Computed values

r²SCAN predicts that Pt2Mo-type VNi2 (Immm) (-1.6% biaxial strain in the (001) plane) has an atomic volume of 10.9 Å3/atom. Experimentally, unstrained VNi2 (Immm) has a volume of 11.57 Å³/atom (diffraction).

LDA gives MgZr3 (No. 139) (+1.5% biaxial strain parallel to (001), zero out-of-plane strain) (remark: doubtful) a mean Fermi velocity ⟨vF⟩ of 2.377 10⁵ m/s.

PBEsol predicts that Ti3Mo2Pt (No. 123) has an atomic volume of 15.3 Å3/atom.

PBEsol+D3(BJ) gives LiAuP2 (Cm) (remark: doubtful: this method may have relaxed the cell to another structure than the given one) an atomic volume of 16.2 Å3/atom.

r²SCAN predicts that CsBiN (C2/m) (+1% biaxial strain in the (010) plane) has a longest Cs–X distance (X = first-shell neighbor) of 3.334 Å and an ε⊥ (normal to the (010) plane) of -0.715 %.

r²SCAN predicts that CsLuO2 (P63/mmc) has a low-frequency dielectric constant of 16.8.

DD-r2SCANH predicts that Ca2AgO6I (No. 146) has a theoretical bandgap of 4.15 eV.

HSE06 predicts that K2MoF5 (No. 123) (remark: not the ground state; doubtful: two programs disagree under PBEsol) has a lowest optical-branch frequency at the BZ center (negative for an imaginary mode) of -65.71 cm⁻¹.

v2-sregTM predicts that PdNi2Al (No. 123) has a DOS within ~0.2 eV of EF of 0.675 states/eV per atom, a mean Fermi velocity ⟨vF⟩ of 3.019 10⁵ m/s, an electron spin polarization in an energy window around EF of -62.66 % and a largest local spin magnetic moment μ_spin of 0.384 μB.

r2SCAN+SOC gives MgY2Rh2 (No. 71) (P = 6 GPa) a theoretical bandgap of 0.00 eV.

LDA gives Bi2GeSb2Te7 (P-3m1) (remark: doubtful: it includes the strain energy of another functional's geometry) an E_f of -0.13 eV per atom.

HSE06 gives ordered Sr0.8Ca0.2S (No. 139) (remark: doubtful) an electron band mass of 0.41 m0.

LDA predicts that LaH2Br (No. 166) (remark: without LO-TO splitting) has a highest-frequency Γ mode without LO–TO splitting of 1137 cm⁻¹.

r²SCAN predicts that TiNiGe (No. 62) (-0.75% biaxial strain parallel to (001)) has a cell parameter a of 6.181 Å, a b-axis length of 3.697 Å, a length of lattice vector c of 7.132 Å, a ρ_calc of 7.303 g/cm³, an average nearest-neighbor distance of 2.428 Å and a smallest first-neighbour distance of titanium of 2.590 Å. In the lab, TiNiGe (Pnma) shows a = 6.244, b = 3.747, c = 7.147 Å (powder, experimental cell quoted from ICSD 53862, on the paper's own axes). In the lab, unstrained TiNiGe (NiTiSi type, Pnma) shows a density of 7.11 g/cm³ (293 K, X-ray density, X-ray diffraction).

r²SCAN predicts that Zr2RuIn (No. 123) (P = 4 GPa) has a lowest optical-branch frequency at the BZ center (negative for an imaginary mode) of 85.38 cm⁻¹.

HSE06 gives ordered Hg0.25Mg0.75Se0.75Te0.25 (No. 156) a theoretical bandgap of 1.30 eV.

PBEsol predicts that ZrTaAlC (P63mc) (on the lattice of TiTaAlC) has a resistivity ρ at 300 K of 12.4 uOhm cm.

PBEsol gives Ca2ZnO3 (No. 71) a lowest optical-branch frequency at the BZ center (negative for an imaginary mode) of -158.6 cm⁻¹.

r2SCAN+D3(BJ) gives Ta2AlC (No. 166) an E_f of -0.48 eV per atom.

PBEsol predicts that ScTiCu4In2 (No. 123) has a DOS within ~0.2 eV of EF of 0.311 states/eV per atom, an arithmetic mean of the Voigt and Reuss shear moduli of 56.32 GPa, a Young's modulus (Voigt–Reuss–Hill average) of 146.7 GPa, an elastic stiffness constant C11 of 222.9 GPa, an elastic stiffness constant C12 of 42.25 GPa and an elastic stiffness constant C13 of 104.0 GPa.

PBEsol predicts that CsSrAs (No. 129) has a θD from elastic constants of 138.8 K.

PBEsol predicts that HfVInN (No. 164) has a lowest optical-branch frequency at the BZ center (negative for an imaginary mode) of 63.55 cm⁻¹, a ρph(300 K) in the ab plane of 37.17 uOhm cm, a phonon-induced electrical resistivity in the c direction at 300 K of 125.5 uOhm cm, a dimensionless electron–phonon coupling λel-ph of 0.567 and an electron mean free path λ (300 K) of 4.787 nm.

SevenNet-0 (machine-learned potential) gives Zr2NiZn (No. 123) a bulk elastic modulus of 131 GPa.

PBEsol predicts that Li3UO4 (No. 139) (uniaxial [100] strain of +1%) has an atomic volume of 10.4 Å3/atom.